Simulation summary

indium antimonide (InSb), (110)-oriented surface, 14.1-Å-thick slab by GGA-PBE => computed smallest valence-to-conduction band gap at the same k-point 0.403 eV; vs measured: bulk InSb (F-43m): band gap = 0.17 eV (298 K, direct)
sodium telluride (Na₂Te) (Fm-3m), (110)-oriented surface, 10.4-Å-thick slab by HSE06@PBE => VBM depth below vacuum 5.19 eV
FeSr₂O₄, slab model of the (001) surface, with a thickness of about 12 Å, orientation given in the ordered crystal's own axes by GGA-PBE => a-axis lattice constant 3.868 Å, average distance from each atom to its closest neighbor 2.109 Å, vertical height h between the lowest and highest atoms 10.10 Å
NbTiCN (P-6m2), Mn replacing Ti (MnTi) (next to 5 N), 16.7% Mn-doped by DFT-LDA (remark: doubtful) => total magnetization of the cell 2.928 μ_B
InScN₂ (Pmmn) by PET-OMat-S+D3(BJ) (machine-learned potential) => formation energy per atom -0.97 eV atom⁻¹
CoNiCu (Imm2), (010) surface, 5.3 Å film by GGA-PBEsol => electron work function 4.93 eV
ZnCdTe2 (P-4m2), Hg substituting for Zn, 1 in 8 by DFT-LDA => substitution energy E_sub 0.48 eV
LuN (Fm-3m) by HSE06 hybrid DFT => computed band-gap energy 1.06 eV; vs measured: band gap = 1.6 eV (rock-salt)
rutile zinc fluoride (P4₂/mnm), (110)-oriented surface, 10.2-Å-thick slab by r2SCAN meta-GGA => VBM depth below vacuum 8.34 eV
InAl₃P₂As₂ (Fmm2) by PBE+D4 (remark: doubtful: it includes the strain energy of another functional's geometry) => In₂PAs–Al₂PAs mixing energy (P-4m2 endmembers as reference) 2.602 meV/atom
GeC₅ (P3m1), (11-20)-oriented surface, 4.1-Å-thick slab by GGA-PBEsol => electron work function 5.20 eV
NiRuSi₄ (P4/mmm) by r2SCAN meta-GGA => a-axis lattice constant 3.832 Å, lattice parameter c 5.666 Å, ρ 5.432 g/cm^3, average distance from each atom to its closest neighbor 2.352 Å, separation of the closest pair of atoms 2.337 Å
HgCd₂SeTe₂ (P3m1) by DFT-LDA (remark: doubtful) => isotropic shear modulus μ (Hill approximation) 13.94 GPa, polycrystalline Young's modulus (Hill) 38.14 GPa, single-crystal elastic constant C11 70.31 GPa, single-crystal elastic constant C12 40.81 GPa, single-crystal elastic constant C13 33.64 GPa, single-crystal elastic constant C33 76.75 GPa
stishovite (silica), neutral vacancy on the O sublattice (VO), 24-atom supercell by HSE06@PBE => computed max. energy gap near E_F 4.844 eV, computed HOMO-LUMO energy gap ΔE_HL 4.844 eV; vs measured: undoped SiO2 (P42/mnm): optical gap = 8.75 eV (single crystal, 290 K, optical absorption threshold)
AgAu₄ (R-3m), (10-11)-oriented surface, 5.0-Å-thick slab by PBE+D4 (remark: doubtful: it includes the strain energy of another functional's geometry) => γ_surf 1.42 J/m2
L10 FeNi, (110)-oriented surface, 10.7-Å-thick slab by GGA-PBE => average distance from each atom to its closest neighbor 2.491 Å, z_max − z_min of the slab's atomic positions 8.881 Å, separation of the closest pair of atoms 2.469 Å